First-principles data

Formula	Space group	System	Theory	Remark	Result	experimental value
LuNbO4 (lutetium niobate)	I4_1/amd	under 6 GPa pressure	HSEsol	-	computed direct band gap 5.588 eV	-
ZrS3	P21/m	-1% uniaxial strain along [100]	r²SCAN	-	computed direct band gap 1.547 eV	unstrained ZrS3 (ZrSe3 type, P21/m): smallest direct gap 2.57 eV (single crystal, E perpendicular to b, optical absorption)
Hf4Au4InGa3	P-43m	under 4 GPa pressure	r2SCAN+D3(BJ)	-	computed direct band gap 0.684 eV	-
SnC (tin carbide)	P4_2/mnm	-	r2SCAN+D3(BJ)-ATM	-	computed direct band gap 1.293 eV	-
CuInAl3GaO8	R3m	-1% biaxial strain in the (0001) plane	r²SCAN	-	computed direct band gap 0.307 eV	-
Sr2AlNbO6	Fm-3m	-	M08-HX	-	computed direct band gap 7.650 eV	-
Au2AsPO8	C2	+2.4% uniaxial strain along [010]	DD-RSH-CAM	-	computed direct band gap 5.412 eV	-
RbGeSbI6	P312	-	HSE06	-	computed direct band gap 3.056 eV	-
ordered Sr0.75Ca0.25Se2	P2	+0.8% [001] uniaxial strain	LAK	-	computed direct band gap 1.204 eV	-
chalcopyrite cadmium silicon arsenide	-	shear strain of +1.5% between the [110] and [001] directions	PBEsol	-	computed direct band gap 0.583 eV	unstrained CdSiAs2 (I-42d): band gap 1.55 eV
Cs2KZrOF5	I4mm	-	RS-DDH	-	computed direct band gap 8.877 eV	-
Cu2ZnSnS4 (CZTS)	I-4	+1% [001] uniaxial strain	r2SCAN+SOC	-	computed direct band gap 0.470 eV	-
BeZnSe2	Pmn2_1	-	DD-r2SCANH	-	computed direct band gap 3.775 eV	-
YGaAl2N4	Pmm2	+3.6% [010] uniaxial strain	HSE06	-	computed direct band gap 3.536 eV; elastic strain energy 5.855 meV atom⁻¹; longitudinal stress in uniaxial tension (+) or compression (−) 3.974 GPa	-
LiAgAl2Se4	I-42m	shear strain of +1.8% between the [110] and [001] directions	SCAN	-	computed direct band gap 2.077 eV	-
CdB2SiO6	R-3	on the lattice of CdB2GeO6	HSE06	-	computed direct band gap 5.731 eV	-
RbLaSe2	P-3m1	-	WC	-	computed direct band gap 2.476 eV	-
tetragonal germanium dioxide	-	-	WC	-	computed direct band gap 1.727 eV	band gap 4.68 eV (rutile)
GaB2N2P	I-4m2	-	PBEsol	-	computed direct band gap 0.802 eV	-
GaAlN2	C2/m	-	r²SCAN	-	computed direct band gap 2.772 eV	-
Cd3Zn2Se2Te3	R3m	-0.75% isotropic strain within the (0001) plane	LDA	doubtful: the gap is so narrow that the bands may be crossed or inverted	computed direct band gap 0.139 eV	-
Zn2SnSiN4	I-4	-1% isotropic strain within the (001) plane	DD-RSH-CAM	-	computed direct band gap 3.396 eV	-
HfZrCo2As2	P-4m2	-	HSE06	-	computed direct band gap 1.890 eV	-
NaIn2GaI4	P2/m	-1.5% uniaxial strain along [001]	mBJ	-	computed direct band gap 1.842 eV	-
CdZn4Se4Te	R3m	+1.6% biaxial strain in the (11-20) plane, other dimensions held	HSE06	-	computed direct band gap 0.525 eV; elastic strain energy 5.166 meV atom⁻¹; average in-plane stress (tensile positive) 1.972 GPa	-
GaAlO3	R32	-	r²SCAN	-	computed direct band gap 5.104 eV	GaAlO3 (alloy, R-3c): band gap 6.45 eV (film, XPS energy-loss onset)
Ga2In2AlN5	R-3m	-	HSE06	-	computed direct band gap 2.576 eV	-
ordered Sc2Se1.75S1.25	C2	-	BEEF-vdW	-	computed direct band gap 0.888 eV	-
SrSn4Se2S3	Immm	on the lattice of SrPb4Se2S3	evGW0@PBEsol	-	computed direct band gap 0.607 eV	-
Cs2RbKF4	P2/m	keeping the Cs2RbTlF4 lattice	HSE12s	-	computed direct band gap 7.798 eV	-
PO2	Im-3	-	SCAN+rVV10	-	computed direct band gap 3.816 eV	-
Ga3AlN2P2	Cmm2	-	HISS	-	computed direct band gap 0.881 eV	-